CdZn7O8 [P3m1] was studied in HSE06, where its V/N equals 12.5 Å^3/atom. Within GGA-PBEsol, Mg3Cd5S8 [R3m] is found to have a V/N of 23.9 Å^3/atom. Ti3Si [Pm-3n] was studied in PET-OMat-S (machine-learned potential), where its V/N equals 15.5 Å^3/atom. Zr3O [P-31c] was studied in r²SCAN, where its V/N equals 18.0 Å^3/atom. As measured, Zr3O (R-3c) has a volume of 17.83 Å³/atom (diffraction). BN [F-43m] (-2% biaxial strain in the (111) plane) was studied in LDA, where its V/N equals 5.6 Å^3/atom. Experimentally, unstrained BN (F-43m) has a volume of 5.91 Å³/atom (diffraction). Pt4S [P-421c] (external pressure of 5 GPa) was studied in MACE-MPA-0 (machine-learned potential), where its V/N equals 14.9 Å^3/atom. Within HSEsol, La2Ir3PdSi4 [P-4m2] is found to have a V/N of 17.3 Å^3/atom. Within r²SCAN, PdPt2NiGe2 [P3m1] (-1.5% strain applied along the [1-100] axis) is found to have a V/N of 15.0 Å^3/atom. CaPbHgO2Cl2 [Cm] was studied in MACE-MPA-0 (machine-learned potential), where its V/N equals 21.8 Å^3/atom. CuHg2InS4 [Cm] was studied in GGA-PBEsol, where its V/N equals 23.0 Å^3/atom. SrMgO4 [C2] (ε_biax = +1% in the (100) plane) was studied in HSE06, where its V/N equals 12.4 Å^3/atom. Within r²SCAN, Sc4Ir2Tl [R-3m] is found to have a V/N of 20.2 Å^3/atom.